Crystal  Symmetry  System  Method  Result  measured
Hf4CN2  I-4m2  -0.75% uniaxial strain along [110]  PET-OMat-S (machine-learned potential)  volume 13.5 Å³ per atom  -
L12 titanium trialuminide  Pm-3m  -  GGA-PBE  bulk modulus 106 GPa  TiAl3 (I4/mmm): bulk modulus = 97 GPa (ultrasonic pulse echo)